Simulation summary

CsIBr6 (R-3m) | r2SCAN+D3(BJ)-ATM | mean atomic volume: 36.8 A^3/atom
CuPb2As3 (Cc) | PET-MAD-S 1.6 (machine-learned potential) | mean atomic volume: 27.5 A^3/atom
Mo-Cu-Al compound MoCu6Al (P4/mmm) | PET-OMat-S (machine-learned potential) | mean atomic volume: 12.8 A^3/atom
Hf2ZrC2 (R-3m) | HSEsol | calculated energy gap: 0.00 eV
Ga2B2AsSb3 (R3m) | r2SCAN meta-GGA | mean atomic volume: 21.8 A^3/atom
LiAgTe (lithium silver telluride) (Cmme) | DFT (PBEsol) | effective mass of electrons: 0.70 m0
Sc-Co-Ir compound Sc8CoIr (P-1) | r2SCAN+rVV10 | ΔE_f: -0.29 eV/atom
infinite-layer CuCaO2 | vdW-DF2 | ΔE_f: -2.21 eV/atom
Cs2SrPb2Se4 (cesium strontium lead selenide) (C2/m), (001) plane strained biaxially by -1% | DFT (PBEsol) | mean atomic volume: 34.9 A^3/atom
BeHgPb2As4 (I-42m), on the lattice of BeHgSn2As4 | r2SCAN meta-GGA | mean distance to the closest neighbouring atom: 2.383 Å | mean Pb-site bond distance (CN = 4): 2.679 Å
CdAl2SeTe3 (P1), -1.5% uniaxial strain along [010] | DD-RSH-CAM | calculated lowest direct bandgap: 2.759 eV
Hf2NbSb (hafnium niobium antimonide) (P4/mmm) | MS1 | near-Fermi-level density of states (DOS, window half-width ≈ 0.2 eV): 0.619 states/eV per atom | mean magnitude of the group velocity on the Fermi surface: 4.384 10⁵ m/s
CsMg2Hg2As3 (cesium magnesium mercury arsenide) (Pmmm) | PET-OMAD-S+D3(BJ) (machine-learned potential) (remark: without LO-TO splitting) | highest phonon wavenumber at q = 0 (without LO–TO splitting): 270 cm^-1
GaAlSb2 (Pmm2) | r2SCAN meta-GGA | ΔE_f: -0.25 eV/atom
Hf-Al compound Hf2Al (P6_3/mmc) | DFT (PBEsol) | mean atomic volume: 19.3 A^3/atom
Na2V2Br5Cl (Amm2) | HSE06 hybrid DFT (remark: not the ground state) | ΔE_f: -1.59 eV/atom
Tl2FBr (R-3m) | MS2 | reciprocal of the direction-averaged inverse hole effective mass: 0.386 m0
Zr4Si2CN (P-3m1), -0.75% biaxial strain in the (0001) plane | DFT (PBEsol) | near-Fermi-level density of states (DOS, window half-width ≈ 0.2 eV): 0.345 states/eV per atom | strain energy: 1.446 meV per atom | mean in-plane stress (negative in compression): -2.063 GPa
Nb2Si (niobium silicide) (I4/mcm) | r2SCAN+SOC | mean atomic volume: 16.3 A^3/atom
Ti-Ir-Co compound Ti3IrCo2 (P4/mmm) | r2SCAN meta-GGA (remark: doubtful) | bulk modulus: 188 GPa
Ta2Ba2Se2OF2 (I4/mmm), fixed Ba2V2Se2OF2 cell | r2SCAN meta-GGA | mean distance to the closest neighbouring atom: 2.486 Å | mean Ta-site bond distance (CN = 2): 2.143 Å
In3Al2As4Sb (R3m), on the lattice of Ga3Al2As4Sb | HSE06 hybrid DFT | calculated lowest direct bandgap: 0.694 eV
Ti-Mo-Al compound TiMo2Al (F-43m) | vdW-DF-cx | calculated energy gap: 0.00 eV
Mn-Ir-Al compound MnIr3Al2 (P-3m1) | HISS | calculated energy gap: 0.00 eV
CuAuMnGeSe4 (I-4) | HSE06 hybrid DFT | magnetic moment: 0.62 μB/atom
Zn-Pb-Bi compound ZnPbBi2 (I-42d) | HSE06 hybrid DFT | mean atomic volume: 36.2 A^3/atom
Fe-Pd-Cu compound FePdCu2 (P4mm) | DFT (PBEsol) | lowest optical-branch frequency at the BZ center (negative for an imaginary mode): 123.1 cm^-1
VTaCSe2 (P3m1), +1.5% biaxial strain in the (11-20) plane, other dimensions held | vdW-DF-C09 | near-Fermi-level density of states (DOS, window half-width ≈ 0.2 eV): 0.236 states/eV per atom | strain energy: 3.872 meV per atom | mean in-plane stress (negative in compression): 2.579 GPa
Cu-Pt compound CuPt3 (P4/mmm) | r2SCAN meta-GGA | mean atomic volume: 14.4 A^3/atom
hexagonal K3Bi (P63/mmc) | DFT (PBEsol) | stiffness matrix element C44: 4.45 GPa | Poisson's ratio (Voigt–Reuss–Hill average): 0.286 | polycrystalline longitudinal sound velocity: 2.522 km/s | polycrystalline transverse sound velocity: 1.381 km/s | Debye temperature from elastic constants: 129.8 K
Y-Pd-Al compound YPd2Al (P6_3/mmc) | r2SCAN meta-GGA | a-axis lattice constant: 4.344 Å | c-axis lattice parameter: 9.157 Å | volumetric mass density: 7.294 g/cm³ | mean distance to the closest neighbouring atom: 2.696 Å [experiment: a = 4.339, c = 9.105 Å (single crystal, single-crystal X-ray diffraction)]
Ti2Pt2GeSi (R3m), -1% biaxial strain in the (0001) plane | r2SCAN meta-GGA | strain along the (0001) plane normal: 0.761 %